First-principles data

compound; symmetry; method; remark; result; lab value
Cr2OCl2; Fddd; HSE06 hybrid DFT; -; theoretical smallest direct band-gap energy Eg,dir 4.06 eV; -
RbErTe4; P4/nbm; HSE06 hybrid DFT; 4f levels left out; "theoretical smallest direct band-gap energy Eg,dir 1.56 eV; theoretical fundamental gap including spin–orbit effects 0.58 eV; theoretical smallest direct gap including spin–orbit coupling (SOC) 1.50 eV"; -
Ca2ZnN2; I4/mmm; GW (G0W0@r2SCAN); -; "theoretical smallest direct band-gap energy Eg,dir 2.30 eV; quasiparticle weight at the valence band maximum 0.73; quasi-particle pole strength at the conduction band bottom 0.79; theoretical fundamental gap including spin–orbit effects 1.88 eV; theoretical smallest direct gap including spin–orbit coupling (SOC) 2.28 eV"; smallest direct gap 1.9 eV (crystalline Ca2ZnN2, powder), band gap 1.6 eV (crystalline Ca2ZnN2, powder)
Ta4Rh5As5; I-4; r2SCAN meta-GGA; -; "theoretical smallest direct band-gap energy Eg,dir 1.52 eV; theoretical fundamental gap including spin–orbit effects 1.27 eV"; -
CrSnVO6; P4_2nm; HSE06 hybrid DFT; -; "theoretical smallest direct band-gap energy Eg,dir 1.87 eV; theoretical fundamental gap including spin–orbit effects 1.87 eV"; -
BiNb3O9; P2_1/m; HSE06 hybrid DFT; -; "theoretical smallest direct band-gap energy Eg,dir 3.44 eV; theoretical fundamental gap including spin–orbit effects 3.37 eV; theoretical smallest direct gap including spin–orbit coupling (SOC) 3.37 eV"; -
EuFe2Br8; C2/m; r2SCAN+U+rVV10; -; theoretical smallest direct band-gap energy Eg,dir 0.17 eV; -
V2Mo2O11; R-3m; HSE06 hybrid DFT; -; "theoretical smallest direct band-gap energy Eg,dir 1.76 eV; theoretical fundamental gap including spin–orbit effects 1.74 eV"; -
KGaH4; Pnma; HSE06 hybrid DFT; -; "theoretical smallest direct band-gap energy Eg,dir 6.35 eV; theoretical fundamental gap including spin–orbit effects 6.24 eV"; -
NaYbIrH6; F-43m; HSE06 hybrid DFT; -; "theoretical smallest direct band-gap energy Eg,dir 1.73 eV; theoretical fundamental gap including spin–orbit effects 1.16 eV; theoretical smallest direct gap including spin–orbit coupling (SOC) 1.16 eV"; -
Na3Tm2BiS6; C2/m; r2SCAN meta-GGA; 4f levels left out; theoretical smallest direct band-gap energy Eg,dir 3.53 eV; -
NaAl(CN2)2; Pbcn; HSE06 hybrid DFT; -; "theoretical smallest direct band-gap energy Eg,dir 4.95 eV; theoretical fundamental gap including spin–orbit effects 4.95 eV"; -
AuSO4; P-1; HSE06 hybrid DFT; -; "theoretical smallest direct band-gap energy Eg,dir 1.20 eV; theoretical fundamental gap including spin–orbit effects 1.09 eV; theoretical smallest direct gap including spin–orbit coupling (SOC) 1.09 eV"; -
GaGeO3; P-31m; HSE06 hybrid DFT; -; "theoretical smallest direct band-gap energy Eg,dir 4.03 eV; theoretical fundamental gap including spin–orbit effects 3.93 eV"; -
BaGdAuSe3; Cmcm; r2SCAN+rVV10; -; "theoretical smallest direct band-gap energy Eg,dir 1.76 eV; theoretical fundamental gap including spin–orbit effects 1.50 eV"; -
K2Se5; C2/m; HSE06 hybrid DFT; -; "theoretical smallest direct band-gap energy Eg,dir 1.77 eV; theoretical fundamental gap including spin–orbit effects 1.35 eV"; -
LaInTeO6; P-31c; HSE06 hybrid DFT; -; "theoretical smallest direct band-gap energy Eg,dir 4.81 eV; theoretical fundamental gap including spin–orbit effects 4.77 eV; theoretical smallest direct gap including spin–orbit coupling (SOC) 4.80 eV"; -
Na2LiMoCl6; R3; HSE06 hybrid DFT; -; theoretical smallest direct band-gap energy Eg,dir 3.81 eV; -
AcCmZr2O7; Imma; HSE06 hybrid DFT; -; "theoretical smallest direct band-gap energy Eg,dir 4.96 eV; theoretical fundamental gap including spin–orbit effects 4.44 eV"; -
PtBrCl3; Cc; r2SCAN+rVV10; -; "theoretical smallest direct band-gap energy Eg,dir 1.34 eV; theoretical fundamental gap including spin–orbit effects 1.23 eV"; -
CaInF5; C2/c; HSE06 hybrid DFT; -; "theoretical smallest direct band-gap energy Eg,dir 7.39 eV; theoretical fundamental gap including spin–orbit effects 7.37 eV"; -
Ca2In2S5; P-3m1; r2SCAN+rVV10; -; theoretical smallest direct band-gap energy Eg,dir 1.11 eV; -
ZnAlON; Pca2_1; HSE06 hybrid DFT; -; "theoretical smallest direct band-gap energy Eg,dir 2.74 eV; theoretical fundamental gap including spin–orbit effects 2.70 eV"; -
orthorhombic BiSbSe3; Pnma; HSE06 hybrid DFT; -; "theoretical smallest direct band-gap energy Eg,dir 1.40 eV; theoretical fundamental gap including spin–orbit effects 0.99 eV; theoretical smallest direct gap including spin–orbit coupling (SOC) 1.05 eV"; -
Y2FeSbO7; Imma; HSE06 hybrid DFT; -; "theoretical smallest direct band-gap energy Eg,dir 3.60 eV; theoretical fundamental gap including spin–orbit effects 3.40 eV"; -
KGd(BH4)4; P21/c; HSE06 hybrid DFT; -; theoretical smallest direct band-gap energy Eg,dir 5.84 eV; -
Li3VO4·6H2O; R3; HSE06 hybrid DFT; -; "theoretical smallest direct band-gap energy Eg,dir 5.81 eV; theoretical fundamental gap including spin–orbit effects 5.78 eV"; -
Tutton salt Cs2Mg(SeO4)2·6H2O; -; HSE06 hybrid DFT; -; "theoretical smallest direct band-gap energy Eg,dir 6.20 eV; theoretical fundamental gap including spin–orbit effects 6.18 eV"; -
Tl2Ag2PaSe4; C2/m; HSE06 hybrid DFT; -; theoretical smallest direct band-gap energy Eg,dir 1.59 eV; -
Ba3Zr2MoO9; C2/m; HSE06 hybrid DFT; -; theoretical smallest direct band-gap energy Eg,dir 1.18 eV; -
MgMn5Se6; C2/m; HSE06 hybrid DFT; -; theoretical smallest direct band-gap energy Eg,dir 2.51 eV; -
SrLa2Se4; I-42d; HSE06 hybrid DFT; -; "theoretical smallest direct band-gap energy Eg,dir 2.64 eV; theoretical fundamental gap including spin–orbit effects 2.48 eV; theoretical smallest direct gap including spin–orbit coupling (SOC) 2.48 eV"; -